compound & space group & system & theory & remark & result & expt. \\
\hline
MnVZrSc & Pmmm & +2.25% shear strain between [100] and [010] & PW91 & not the ground state & density of states within about 0.2 eV of the Fermi level 1.322 states/eV per atom; mean Fermi velocity 2.469 10⁵ m/s; spin polarisation near the Fermi level -37.19 %; largest spin moment on one atom 1.868 μB & - \\
SiGe & Imm2 & -0.75% biaxial strain in the (100) plane & PET-OMAD-S (machine-learned potential) & - & lowest optical phonon at the zone centre (negative if imaginary) 93.10 cm⁻¹ & - \\
LuYLa₂O₆ & P2₁/c & +1% biaxial strain in the (001) plane & MACE-MPA-0 (machine-learned potential) & - & volume 15 Å³ per atom & - \\
Janus SnSSe & P3m1 & P3m1 order with 50% unlike pairs & HSE06@PBE & - & calculated band gap 1.6 eV & SnSSe (alloy, P-3m1): band gap 1.59 eV (nanostructure, diffuse reflectance) \\
NbVO₄ & Cmmm & +1% biaxial strain in the (100) plane & PBE & - & lattice constant a 6.601 Å; lattice constant b 6.799 Å; lattice constant c 3.031 Å; density 5.074 g/cm³; mean distance to the nearest neighbour 2.006 Å; shortest distance from Nb to its first shell of neighbours 2.003 Å & - \\
As2Se3 & - & sheet, +1.2% uniaxial strain along a shortest lattice vector & WC & - & ionization energy 5.2 eV & - \\
Sn₂CGe & P3m1 & at 8 GPa & PET-OMAD-S (machine-learned potential) & - & volume 19 Å³ per atom & - \\
AlGaB₂N₄ & Pm & - & PBE0 & - & calculated smallest direct gap 6.163 eV & - \\
MgZn3O4 & P3m1 & +0.5% biaxial strain in the (0001) plane & PBE & - & strain normal to the (0001) plane -0.486 % & - \\
Fe₂SrF₈ & I422 & - & PBE+U & - & largest spin moment on one atom 4.410 μB & - \\
hexagonal diamond Si & P63/mmc & -1% biaxial strain in the (10-10) plane & PBEsol & - & energy relative to the unstrained cell 2.735 meV/atom; mean in-plane stress, positive in tension -2.191 GPa & - \\
WV₈Ta₃ & R3m & -2.4% biaxial strain in the (0001) plane & LAK & - & calculated band gap 0.0 eV & - \\
SnRuSr₂O₆ & I4/m & -0.8% uniaxial strain along [001] & PBE & - & density of states within about 0.2 eV of the Fermi level 0.388 states/eV per atom; spin polarisation near the Fermi level -99.71 %; largest spin moment on one atom 1.413 μB; energy relative to the unstrained cell 0.429 meV/atom; uniaxial stress, positive in tension -1.758 GPa & - \\
TiCoCuAl & P4mm & -0.5% uniaxial strain along [100] & PET-OMAD-S (machine-learned potential) & - & energy relative to the unstrained cell 0.119 meV/atom; uniaxial stress, positive in tension -0.600 GPa & - \\
MoW₂TaS₈ & P-6m2 & +1% biaxial strain in the (0001) plane & PBE+D3(BJ) & - & density of states within about 0.4 eV of the Fermi level 0.174 states/eV per atom; energy relative to the unstrained cell 2.847 meV/atom; mean in-plane stress, positive in tension 2.776 GPa & - \\
Al₂Ga₂PAs₃ & P-4m2 & - & optB88-vdW & - & electron effective mass 0.11 electron masses & - \\
CsPbCl2Br & P4/mmm & -2% uniaxial strain along [100] & SCAN & - & electron effective mass 0.21 electron masses & - \\
SnPbCs₄Se₆ & Cm & +1% biaxial strain in the (001) plane & PET-OMat-S (machine-learned potential) & - & energy relative to the unstrained cell 0.459 meV/atom; mean in-plane stress, positive in tension 0.169 GPa & - \\
NbAs & I4₁md & -2% biaxial strain in the (110) plane & PBEsol & - & strain normal to the (110) plane 0.829 % & - \\
AgMo & Cmme & - & PBEsol & - & density 10.57 g/cm³; mean distance to the nearest neighbour 2.675 Å; lattice constant a 3.159 Å; lattice constant b 4.407 Å; lattice constant c 9.197 Å; mean distance from the Mo site to its 14 nearest neighbours 2.908 Å & - \\
HgCdZn2O4 & P3m1 & - & PBE & - & density 7.092 g/cm³; mean distance to the nearest neighbour 2.053 Å; lattice constant a 3.429 Å; lattice constant c 11.67 Å; mean distance from the Hg site to its 4 nearest neighbours 2.278 Å & - \\
FeBr₃ & R-3 & -1.2% biaxial strain in the (0001) plane & HSE03 & - & magnetic moment 0.0 μB per atom & - \\
ZnCd₃Mg₂Te₆ & C222 & +1% uniaxial strain along [100] & r2SCAN & - & hole mass (harmonic mean over directions) 0.349 m_e; energy relative to the unstrained cell 0.265 meV/atom; uniaxial stress, positive in tension 0.279 GPa & - \\
MgCuO₂ & P4/mmm & on the lattice of CuMnO2 & PBEsol & - & magnetic moment 0.0 μB per atom & - \\